Calculated properties

Formula & Symmetry & Case & Method & Calculated VBM–CBM gap [eV] & measured \\
\hline
ZrReS₂Te₂ & P3m1 & - & HSE06 & 0.00 & - \\
ScSbS₂F₂ & Pmn2₁ & - & DD-r2SCANH & 4.08 & - \\
ScSbSe & P4/nmm & uniaxially strained by +4.5% along [001], zero transverse strain & HSE06 & 0.00 & - \\
Ga₃BP₄ & R3m & under 5 GPa & HSE06 & 1.55 & - \\
Si₄GeSn₃ & Cmm2 & - & rev-vdW-DF2 & 0.00 & - \\
In6WO12 & R-3 & -1.5% biaxial strain in the (0001) plane & HSE06 & 3.79 & - \\
NaAlPH & P63mc & at 7.5 GPa & AM05 & 1.92 & - \\
AgAlTe₂ & P4̄m2 & - & rVV10 & 0.31 & AgAlTe2 (I-42d): band gap = 2.27 eV (300 K, room-temperature measurement quoted from Tell et al.) \\
KSeO₄ & P1̄ & - & HSE06 & 5.73 & - \\
NbNiCo₄ & F4̄3m & - & HSE06 & 0.00 & - \\
hcp Ca & - & - & HSE06 & 0.00 & Ca (Fm-3m): band gap = 0 eV (a metal, no gap) \\
LiHS & Ama2 & - & HSE06 & 4.67 & - \\
Cd₃In₂GaP₃Se₃ & Cm & (010) in-plane biaxial strain of +1.6% & r2SCAN & 0.82 & - \\
InO & I4/mmm & under 8 GPa & GLLB-SC & 2.22 & - \\
Ti₃Se₂ & I4/mmm & lattice parameters set to Hf₃Se₂ values & HISS & 0.00 & - \\
La₂PtCu & Amm2 & (100) in-plane biaxial strain of -1.2% & HSE06 & 0.00 & - \\
RbBrF₂ & P6₃/mmc & shear strain of +2.25% between the [0001] and [11̄00] directions & HSE06 & 4.63 & - \\
Zn₅S₂SeTe₂ & R3m & - & HSE06 & 1.28 & - \\
Ni₅BiTe₂ & I4/mmm & - & r2SCAN+rVV10 & 0.00 & - \\
Ti₂TaNbCu₈ & C2/m & (010) in-plane biaxial strain of +2% & HISS & 0.00 & - \\
In₄GaAs₅ & Imm2 & [100] axis strained uniaxially by -1% & HSE06 & 0.48 & In0.8Ga0.2As (alloy, zinc blende, F-43m): band gap = 0.55 eV (film, 77 K, photoluminescence) \\
RbYIn₂I₆ & R3 & - & r2SCAN+SOC & 2.64 & - \\
Ba₂PdH₄ & I4/mmm & - & HSE06 & 2.08 & - \\
AlPt₂Zn₂Ga₂ & R3̄m & - & HSE06 & 0.00 & - \\